First-principles data

Calculations on substitutional S on the As site (next to 4 Al) in InGaAl₄As₆ (space group P2, monoclinic) (substitution level 1/12) with PBE0 yield a calculated largest gap near EF of 1.688 eV and a calculated HOMO-LUMO gap of 0.000 eV. With PBE+D3(BJ), we obtain for a two-dimensional crystal of rhombohedral tungsten disulfide (3-layer) (remark: doubtful) an ionization potential (IP) of 5.17 eV. Measurements on WS2 (R3m) find an ionisation energy of 5.74 eV (film, 1 layer). With PBE+D3(BJ), we obtain for vanadium diselenide (space group P-3m1, trigonal) (remark: not the ground state) a DOS within ~0.2 eV of EF of 0.687 states/eV per atom, a Fermi-surface average of vF of 3.269 10⁵ m/s, a spin polarization near the Fermi level of -0.12 % and a maximum local spin moment of 0.401 Bohr magnetons. Calculations on Ga2Al2As3Sb (space group Pmm2) with GFN1-xTB (tight binding) yield an incompressibility of 61 GPa. With GGA-PBE, we obtain for a (100)-oriented CaNi₂As₂ surface (space group I4/mmm, tetragonal) (6.2 Å thick film) an average nearest-neighbor distance ⟨dNN⟩ of 2.453 Å, a film thickness (nucleus to nucleus) of 4.456 Å and a minimum interatomic distance of 2.273 Å. With RPBE, we obtain for CaYScTe₂Se₂ (space group P2/m, monoclinic) a calculated VBM–CBM gap of 0.79 eV. Calculations on a (11-20)-oriented MoRu surface (space group P-6m2, hexagonal) (5.5 Å thick film) with optB88-vdW (remark: doubtful: it includes the strain energy of another functional's geometry) yield a γ_surf of 2.85 J/m². With GGA-PBEsol, we obtain for Al5As2Sb3 (space group I-4m2) a calculated largest gap near EF of 0.717 eV and a calculated HOMO-LUMO gap of 0.717 eV.